Calculated properties

crystal; space group; experimental value; theory; result
monoclinic Cs3Sc2PuS6; C2/m; -; r²SCAN+rVV10; V/N 27.0 A^3/atom
monoclinic Ti2Mo4Ge3C3; C2/c; -; DFT (r2SCAN); E_form -0.38 eV per atom
baddeleyite-type NbON; P21/c; NbON (P21/c): optical gap = 2.1 eV (at an unstated temperature, on a film); hybrid DFT (HSE06); theoretical energy gap 2.76 eV
Gd3Ag3Ge2Si; P-62m; -; DFT (r2SCAN); "Bader volume averaged over Gd sites 18.1 Å³; Bader volume averaged over Ag sites 20.9 Å³; Bader volume averaged over Ge sites 24.8 Å³; Bader volume averaged over Si sites 20.8 Å³"
CaLaPtGe2; C2/m; -; DFT (r2SCAN); "volume-specific absorption cross-section σ_abs/V of a small sphere in H₂O (400–700 nm) 17 μm²/μm³; volume-specific absorption cross-section σ_abs/V of a small sphere in H₂O (700–1350 nm) 7.0 μm²/μm³"
HfTiAs2; P-3m1; -; DFT (r2SCAN); bulk resistivity times mean free path along the axis where the product is largest 43.9 ×10⁻¹⁶ Ω m²
LiTlMnCl6; P312; -; r²SCAN+U+rVV10; V/N 22.3 A^3/atom
tetragonal Pd3Au12Zn; P4/mmm; -; DFT (r2SCAN); "volume-specific absorption cross-section σ_abs/V of a small sphere in H₂O (400–700 nm) 24 μm²/μm³; volume-specific absorption cross-section σ_abs/V of a small sphere in H₂O (700–1350 nm) 4.0 μm²/μm³"